Simulation summary

Calculations on HfW2NbO8 (space group P2/m, #10) with PBE yield a density of states N(E) averaged over approximately EF ± 0.4 eV of 0.445 states/eV per atom.
Calculations on a 2D slab of ordered Hf0.5Zr0.5Se3 (space group Pm, #6) (1 layer) with PBE (remark: doubtful) yield an ionisation energy of 5.31 eV.
With PBE, we obtain for the (110) surface of zinc-blende AlP (space group F-43m) (15.5 Å film) an electron affinity (EA) of 4.46 eV.
With PBE+D3(BJ), we obtain for a sheet of γ-InSe (space group R3m) (3 layers) a calculated energy band gap of 0.78 eV. As measured, InSe (rhombohedral gamma, R3m) has a band gap of 1.34 eV (few layers, 12 nm, photoluminescence).
With PBE+D3(BJ), we obtain for the (110) surface of zinc-blende GaP (space group F-43m) (11.6 Å film) (remark: doubtful: it includes the strain energy of another functional's geometry) a γ_surf of 1.07 J/m^2. As measured, it has a surface energy of 0.94 J/m² ((110) face, fracture energy, fracture experiments).
With HSE06, we obtain for a (10-10) slab of Na2ThF6 (space group P-62m, #189) (5.2 Å film) a calculated energy band gap of 8.11 eV.
Calculations on a neutral Sb vacancy in In2AlGaAs3Sb (space group Pm) (32-atom cell) with r2SCAN yield an average outward movement of the atoms coordinating the defect site of -0.214 Å and a largest displacement of a host atom of 0.644 Å.
Calculations on the (001) surface of MgZr2O5 (space group Cmcm) (10.4 Å film) with HSE06@PBE yield a calculated smallest direct gap of 5.435 eV.
Calculations on a (1 1 0) slab of ZrTaC2 (space group P4/mmm, #123) (4.6 Å film) with PBEsol yield a density of states N(E) averaged over approximately EF ± 0.2 eV of 0.307 states/eV per atom.
Calculations on AlZn (space group P-6m2, #187) with PBE+D3 (remark: doubtful) yield a density of states N(E) averaged over approximately EF ± 0.4 eV of 0.312 states/eV per atom.
With HSE06@PBE, we obtain for alpha-PbO2-type GeO2 (space group Pbcn) a calculated energy band gap of 3.75 eV. Experimentally, GeO2 (rutile, P42/mnm) has a band gap of 4.68 eV (10 K, optical absorption).
With PET-MAD-S 1.6 (machine-learned potential), we obtain for Na3P (space group Immm) an atomic volume of 20.5 A^3/atom. In experiments on Na3P (P63/mmc), the volume is 23.32 Å³/atom (165 K, diffraction).